Computed values

ordered Hf₀.₅Zr₀.₅Se₂ (I4̄m2)
functional: DFT-LDA
V/N: 24.4 Å3/atom

zirconium molybdenum nitride ZrMoN₂ (R3̄m), external pressure of 10 GPa
functional: PET-OMat-S (machine-learned potential)
V/N: 10.7 Å3/atom

GaBNP (Pmm2)
functional: r2SCAN+rVV10
V/N: 16.4 Å3/atom

TiTaSiGe (Pmm2)
functional: DFT (PBEsol)
V/N: 15.4 Å3/atom

ZnCdSSe (P3m1), (112̄0) plane strained biaxially by -1.5%
functional: Stillinger-Weber (force field)
V/N: 23.1 Å3/atom

MgSiN2 (P-6m2)
functional: DFT-LDA
V/N: 12.6 Å3/atom

SrHfO₃ (strontium hafnate) (P4/mbm), (110) plane strained biaxially by -4.5%
functional: DFT (PBE)
V/N: 13.0 Å3/atom

CuAlCr4S8 (F-43m), -2% biaxial strain in the (111) plane
functional: DFT (PBEsol)
V/N: 16.5 Å3/atom

Li4Cl3Br (C2/m), +1.2% biaxial strain in the (010) plane
functional: DFT (PBE)
V/N: 18.4 Å3/atom

Al₃SbAs₂O₁₂ (C2)
functional: r2SCAN meta-GGA
V/N: 14.2 Å3/atom

hafnium niobium nitride HfNb₄N₅ (I4/mmm), external pressure of 3 GPa
functional: PET-OMat-S (machine-learned potential)
V/N: 11.1 Å3/atom

intermetallic ScNi₅ (P6/mmm), (101̄0) plane strained biaxially by -1.2%
functional: SevenNet-0 (machine-learned potential)
V/N: 12.6 Å3/atom
measured: unstrained ScNi5 (P6/mmm): volume 12.34 Å³/atom (diffraction)